First-principles data

| formula | symmetry | case | functional | remark | result | experimental value |
|---|---|---|---|---|---|---|
| Ta$_{6}$CrOsRu$_{4}$ | Immm, orthorhombic | - | DFT (r2SCAN) | - | volume 15.5 Å³/atom | - |
| CuGeBiSe | R3m, rhombohedral | - | OFR2 | - | DOS within ~0.2 eV of E$_{F}$ 0.123 states/eV per atom | - |
| C$_{18}$H$_{12}$Cl$_{4}$ | P$\bar{1}$, triclinic | - | rVV10 | doubtful: the cell isn't fully relaxed; without LO-TO splitting | ω$_{max}$(Γ) 3136 1/cm | - |
| Sr$_{2}$SiH$_{8}$ | C2/m, monoclinic | - | DFT (r2SCAN) | - | volume 13.0 Å³/atom | - |
| PbGeSi | P$\bar{3}$m1, trigonal | +2.4% biaxial strain in the (0001) plane | DFT (r2SCAN) | - | volume 27.0 Å³/atom | - |
| Mg$_{2}$HgZnS$_{4}$ | I$\bar{4}$2m, tetragonal | - | DFT-PBEsol | - | electron effective mass 0.19 m₀ | - |
| In$_{5}$As$_{3}$S$_{3}$ | Pmm2, orthorhombic | - | DFT-PBEsol | - | volume 28.1 Å³/atom | - |
| NbSe$_{2}$ (niobium(IV) selenide) | P4$_{2}$/mnm, tetragonal | - | hybrid DFT (HSE06) | - | volume 23.1 Å³/atom | NbSe2 (P-6m2): volume 21.56 Å³/atom (diffraction) |
| CoPdB2 | P21/c | +1% uniaxial strain along [010] | PBEsol+DMFT | - | calculated band gap E$_{g}$ 0.00 eV | - |
| SrWO$_{4}$ (strontium tungsten oxide) | I4$_{1}$/amd, tetragonal | - | SevenNet-0 (machine-learned potential) | - | volume 17.7 Å³/atom | - |
| In$_{6}$Se$_{3}$S$_{2}$ | R$\bar{3}$m, rhombohedral | - | BEEF-vdW | - | DOS within ~0.4 eV of E$_{F}$ 0.213 states/eV per atom | - |
| Zr$_{3}$TiO$_{8}$ | I$\bar{4}$2m, tetragonal | +0.8% biaxial strain in the (001) plane | mBJ | - | calculated minimum vertical band gap 4.440 eV | - |
| SnIBr$_{2}$ | C2/m, monoclinic | - | r2SCAN+D3(BJ) | - | formation enthalpy -0.83 eV/atom | - |
| BaCu2S2 | I4/mmm | +3.6% shear strain between [001] and [100] | DFT (r2SCAN) | - | calculated minimum vertical band gap 0.754 eV | unstrained BaCu2S2 (α, Pnma): band gap 2.3 eV |
| YSe (yttrium monoselenide) | P6$_{3}$mc, hexagonal | - | DFT (LDA) | - | volume 29.6 Å³/atom | YSe (Fm-3m): volume 23.19 Å³/atom (diffraction) |
| CFN | Pmmn, orthorhombic | - | DFT (LDA) | doubtful: it relaxed to a cell whose proportions differ from the given one's by over 8% | formation enthalpy -0.10 eV/atom | - |
| SnO2 | P1 | - | PBEsol+D3(BJ) | - | calculated band gap E$_{g}$ 2.42 eV | SnO2 (P42/mnm): band gap 3.62 eV (300 K) |
| TaMo$_{3}$Se$_{8}$ | P$\bar{6}$m2, hexagonal | +0.8% biaxial strain in the (0001) plane | r2SCAN+D3(BJ) | - | (0001) out-of-plane strain -0.327 % | - |
| ScAlO$_{3}$ (scandium orthoaluminate) | P2$_{1}$/m, monoclinic | - | hybrid DFT (HSE06) | - | volume 11.8 Å³/atom | ScAlO3 (Pnma): volume 9.30 Å³/atom (diffraction) |
| Ta$_{3}$MnO$_{8}$ | Cm, monoclinic | - | DFT-PBEsol | not the ground state | calculated band gap E$_{g}$ 0.00 eV | - |
| TiPt$_{2}$Al$_{5}$ | P2/m, monoclinic | - | MACE-MPA-0 (machine-learned potential) | - | volume 15.1 Å³/atom | - |
| Ti$_{2}$Nb$_{4}$Mo$_{8}$AlAg | C2/m, monoclinic | +1.6% uniaxial strain along [100], other dimensions held | DFT (r2SCAN) | - | nearest-neighbor distance averaged over all atoms 2.731 Å; minimum first-shell distance around Al 2.776 Å; d$_{max}$ from Al to its first coordination shell 2.792 Å | - |
| Zr$_{2}$RuNiBi$_{2}$ | I$\bar{4}$2d, tetragonal | - | DFT (r2SCAN) | - | volume 21.1 Å³/atom | - |
| Sr2MgSe3 | P-3m1 | - | PET-OMAD-S (machine-learned potential) | - | c$_{44}$ 34.34 GPa; Poisson's ratio ν$_{H}$ in the Hill approximation 0.262; polycrystalline longitudinal sound velocity 4.335 km/s; transverse wave speed c$_{T}$ in a polycrystalline solid 2.461 km/s; Debye temperature from elastic wave velocities 273.9 K | - |
| Ag3Sb2 | Ibam | - | DFT-PBEsol | - | formation enthalpy 0.09 eV/atom | - |
| Ag$_{4}$Ge$_{2}$S$_{4}$TeSe | Cm, monoclinic | +2% biaxial strain in the (001) plane, other dimensions held | DFT-PBEsol | doubtful: the gap is so narrow that the bands may be inverted | electron effective mass 0.06 m₀ | - |
| WCo$_{12}$ | Im$\bar{3}$, cubic | - | DFT (r2SCAN) | - | formation enthalpy 0.27 eV/atom | - |
| Ni5Cu4Ge2Sb | P3m1 | - | DFT-PBEsol | - | volume 12.2 Å³/atom | - |
| ScSnN$_{2}$ | P4/mmm, tetragonal | - | DFT-PBEsol | - | lowest Γ-point phonon frequency excluding acoustic modes (imaginary reported as negative) 153.3 1/cm | - |
| SrMoS$_{3}$ | Pm$\bar{3}$m, cubic | - | PET-MAD-S 1.6 (machine-learned potential) | - | polycrystalline longitudinal sound velocity 5.287 km/s; transverse wave speed c$_{T}$ in a polycrystalline solid 2.446 km/s; Debye temperature from elastic wave velocities 295.9 K | - |
| Cd$_{2}$Zn$_{3}$S$_{3}$Se$_{2}$ | R3m, rhombohedral | +0.8% uniaxial strain along [0001] | SevenNet-l3i5 (machine-learned potential) | - | volume 24.0 Å³/atom | - |
| ScAsO3 | R3m | - | DFT (r2SCAN) | - | electron effective mass 1.16 m₀ | - |